DFT results

[r²SCAN+rVV10] (401) P2O3F4 surface (Cmcm): surface energy = 0.0 J/m2
[r2SCAN] Bi2MgO6 (P42/mnm): magnetic moment = 0.0 μB/atom
[r²SCAN+rVV10] Ag2HgGeSe3S (P1): volume = 25 Å³/atom
[PBEsol] NbVCo (Amm2): magnetic moment = 0.0 μB/atom
[r2SCAN] Fe3Co4Si (I4/mmm), (101) surface: surface energy = 2.8 J/m2
[HSE06] tetragonal PdO: calculated band gap = 0.9 eV [measured: band gap = 1.0 eV]
[r²SCAN+rVV10] (110) zinc-blende MnTe surface: ionization potential = 5.8 eV [measured: MnTe (P63mc): ionisation energy = 5 eV (film, UPS work function plus XPS valence-band maximum)]
[HSE06] cation-ordered wurtzite Zn3WN4: calculated least direct gap = 4.08 eV
[HSE06] SrSm2Al2O7 (I4/mmm) (remark: 4f levels left out): calculated least direct gap = 5.41 eV
[diffusion Monte Carlo on cohesion (with LDA's fixed nodes, against r²SCAN)] Ba4B2ON4 (Cmce): correction by diffusion Monte Carlo to the cohesive energy = -0.10 eV per atom
[r2SCAN] Cd2ZnSe3 (Cmc21): shear modulus = 19 GPa, Young's modulus = 50 GPa
[r²SCAN+U] ZnCrF5 (C2/c), (001) surface: surface energy = 0.6 J/m2
[r2SCAN] KB6 (Pm-3m): volume = 11 Å³/atom
[r2SCAN] MnRh3 (Pm-3m): shear modulus = 114 GPa, Young's modulus = 292 GPa
[r2SCAN] (103) Fe3Pd4Cu surface (P4/mmm): surface energy = 1.8 J/m2
[r2SCAN] TaPt8 (I4/mmm): volume = 15 Å³/atom
[PBEsol+DMFT at 600 K, paramagnetic] MnNbOF5·4H2O (P21), double counting: following, kelvin: 600: paramagnet's gap by DMFT = 2.6 eV, paramagnet's largest lasting local moment along one axis by DMFT = 4.86 μB, largest instantaneous local moment along one axis by DMFT = 4.87 μB
[r2SCAN] CrO2 (Pnma): formation energy = -2.1 eV/atom [measured: CrO2 (P42/mnm): formation enthalpy = -599 kJ/mol (298 K, thermochemical tables)]
[r²SCAN+U] CuFeO3 (R-3): formation energy = -1.2 eV/atom
[PBEsol] (11-20) wurtzite HgSe surface (P63mc): surface energy = 0.2 J/m2
[r2SCAN] (210) HfMnGe surface (Pnma): work function = 4.4 eV
[DD-RSH-CAM with spin-orbit coupling] BeZnGe2As4 (I-4): calculated band gap = 1.2 eV
[derived from VASP (r²SCAN) and from the RPA on formation and cohesion (on r²SCAN's orbitals)] NaRhPb2 (Cmcm): disagreement between the RPA's formation energy and the functional's = 0.052 eV per atom
[r2SCAN] ZnMnSe2 (R3m): largest atomic moment = 4.23 μB, magnetisation = 0.00 T, lead of parallel spins over the best other order = -93 meV per magnetic atom
[G0W0 with the Bethe-Salpeter equation (from r²SCAN)] C22F14 (C2/m): calculated optical gap by G0W0 and the Bethe-Salpeter equation = 3.28 eV, energy of the lowest direct exciton by G0W0 and the Bethe-Salpeter equation = 3.32 eV, calculated binding energy of the exciton that the optical gap counts = 1.13 eV, binding energy of the lowest singlet exciton on G0W0's levels = 1.13 eV [measured: C22F14 (P21/c): band gap = 2.5 eV (film, 10 nm)]
[r2SCAN] LiCa2Si2 (C2/m): volume = 22 Å³/atom
[r²SCAN+rVV10] (110) NaHoCl4 surface (P2/c): surface energy = 0.3 J/m2
[r2SCAN] Hf2BN (Cmcm): bulk modulus = 237 GPa
[QSGW] ZnInSbSe (R3m): calculated band gap = 0.4 eV
[r²SCAN+rVV10] CsPr(TeO3)2 (P-3m1): formation energy = -1.9 eV/atom
[derived from ABINIT (r²SCAN) and from the RPA on formation and cohesion (on r²SCAN's orbitals)] δ-NiIn (Pm-3m): disagreement between the RPA's formation energy and the functional's = 0.032 eV per atom
[r2SCAN] Li2HgGeSe4 (I-42m): magnetic moment = 0.0 μB/atom